DFT-LDA run on NO2 (space group P-1) finished: volume = 10.3 Å³ per atom; vs experiment: NO2 (P21/c): volume = 13.54 Å³/atom (228 K, diffraction)
r2SCAN-L run on cubic antiperovskite Ca3GeO, 4 GPa finished: median energy of the optical transitions = 2.181 eV
r2SCAN meta-GGA run on Cu2HgGeS2Te2 (space group C2) (remark: doubtful: the gap is so narrow that the bands may be crossed or inverted) finished: computed smallest direct gap = 0.057 eV
HSE06 hybrid DFT run on Cs2TeI6 (space group Fm-3m) finished: computed band gap = 2.08 eV; vs experiment: band gap = 1.5 eV (powder, 300 K, UV-vis absorption)
HSE06 hybrid DFT run on InAl6P6Sb (space group R3m) finished: computed smallest direct gap = 1.306 eV
DFT (PBEsol) run on Mn6FeAlO2 (space group Fm-3m) finished: density of states within about 0.2 eV of the Fermi level = 0.974 states/eV per atom, spin polarisation near the Fermi level = -15.95 %, shear modulus (Hill average) = 43.31 GPa, Young's modulus (Hill average) = 112.2 GPa, elastic constant C11 = 163.9 GPa, elastic constant C12 = 55.34 GPa
HSE06 hybrid DFT run on HgPbZn2S3Se (space group Cm) finished: mean distance from the Pb site to its 4 nearest neighbours = 2.887 Å
HSE12s run on VCo2Si (space group Fm-3m) finished: computed band gap = 0.00 eV